When ordered AlTe<sub>0.25</sub>Se<sub>0.75</sub>At (P1, no. 1) is calculated with r2SCAN+D3(BJ) (remark: doubtful), the orientationally averaged effective hole mass (harmonic average) is 0.598 m_e.

When ordered Rb<sub>1.25</sub>Na<sub>0.75</sub>S (Pm, no. 6) is calculated with r²SCAN, the mean atomic volume is 30.6 Å³/atom.

We ran HSE06 on ZrAuIn (P6<sub>3</sub>/mmc, no. 194) (remark: doubtful: it includes the strain energy of another functional's geometry) and found that its formation enthalpy is -0.48 eV/atom.

We ran r²SCAN on Ta<sub>2</sub>Co (I4/mcm, no. 140) (-2% biaxial strain parallel to (110)) (remark: doubtful: the average over energy may be far from the value at the Fermi level itself, and can even change the other way) and found that its DOS within ~0.2 eV of E<sub>F</sub> is 0.801 states/eV per atom.

We ran RPA@r2SCAN on B<sub>2</sub>CS (I-42d, no. 122) and found that its formation enthalpy is -0.33 eV/atom.

We ran HSE06 on MgGa<sub>2</sub>Se<sub>4</sub> (P-42m, no. 111) and found that its conduction-band effective mass is 0.18 m_e.

We ran r2SCAN+rVV10 on ordered Cd<sub>0.2</sub>Hg<sub>0.8</sub>Se<sub>0.6</sub>Te<sub>0.4</sub> (Imm2, no. 44) (-0.8% biaxial strain parallel to (001)) and found that its ΔE vs. the undeformed cell is 0.462 meV/atom and its average in-plane stress (tensile positive) is -0.296 GPa.

We ran GGA-PBEsol on SrCuAgGeS3Se (P1) (at 4 GPa) and found that its mean atomic volume is 19.8 Å³/atom.

We ran LDA on Zr<sub>2</sub>VSi<sub>2</sub> (P4/mbm, no. 127) and found that its DOS within ~0.2 eV of E<sub>F</sub> is 0.588 states/eV per atom.

We ran LDA on MgScIrPb (F-43m, no. 216) and found that its mean atomic volume is 17.6 Å³/atom.

When CsLi2TeCl (I4mm) is calculated with GGA-PBEsol, the mean atomic volume is 28.2 Å³/atom.

When Ba<sub>2</sub>Sb (Fm-3m, no. 225) is calculated with HSE06 (remark: without LO-TO splitting), the maximum zone-center phonon frequency (no LO-TO splitting) is 107 cm-1.

We ran HSE06 on ordered Ta<sub>0.5</sub>Nb<sub>2.5</sub>In (I4/mmm, no. 139) (remark: without LO-TO splitting) and found that its maximum zone-center phonon frequency (no LO-TO splitting) is 240 cm-1.

When HfCo<sub>2</sub>B<sub>2</sub> (I4/mmm, no. 139) is calculated with GAM, the mean atomic volume is 9.8 Å³/atom.

When Sr<sub>2</sub>CoO<sub>2</sub>Cl<sub>2</sub> (I4/mmm, no. 139) is calculated with GGA-PBEsol, the mean atomic volume is 17.0 Å³/atom.

In the lab, unstrained Fe3Ga (Pm-3m) shows a volume of 12.67 Å³/atom (diffraction). We ran MS-B86bl on D019 Fe3Ga (P63/mmc) (+1.6% biaxial strain in the (10-10) plane) and found that its mean atomic volume is 12.1 Å³/atom.

We ran SCAN on LiHfNO (P-6m2, no. 187) and found that its calculated band gap is 2.13 eV.

We ran r2SCAN+D3(BJ) on ZnAs<sub>2</sub>Te (R3m, no. 160) (remark: doubtful) and found that its conduction-band effective mass is 0.22 m_e.

As measured, unstrained MnRh (tetragonal CuAu (L1_0) type, P4/mmm) has an ordered moment of 2.3 μB (for Mn, 77 K, neutron diffraction). We ran r²SCAN on CsCl-type MnRh (+2.4% biaxial strain parallel to (110)) and found that its DOS within ~0.2 eV of E<sub>F</sub> is 0.907 states/eV per atom, its Fermi-surface average of v<sub>F</sub> is 3.831 10⁵ m/s, its spin polarisation near the Fermi level is 60.16 %, its largest local magnetic moment (spin contribution) is 3.834 Bohr magnetons, its ΔE vs. the undeformed cell is 15.45 meV/atom and its average in-plane stress (tensile positive) is 6.654 GPa.

We ran GGA-PBEsol on KGeO<sub>2</sub>H (Cmcm, no. 63) and found that its mean atomic volume is 22.8 Å³/atom.

When Ti2TaW2N5 (P3m1) is calculated with GGA-PBEsol, the bulk modulus K is 338 GPa.

We ran r2SCAN+D3(BJ) on ordered Cs<sub>0.25</sub>Rb<sub>0.5</sub>K<sub>0.25</sub>H (P4/mmm, no. 123) and found that its orientationally averaged effective hole mass (harmonic average) is 0.792 m_e and its maximum zone-centre phonon frequency ω<sub>max</sub> of the modelled cell is 662.7 cm-1.

When CuAgAl10 (C2/m) is calculated with r2SCAN+rVV10, the calculated band gap is 0.00 eV.

When Zr<sub>3</sub>Te (Pm-3m, no. 221) (in the Ti<sub>3</sub>Te lattice) is calculated with HSE06, the calculated band gap is 0.00 eV.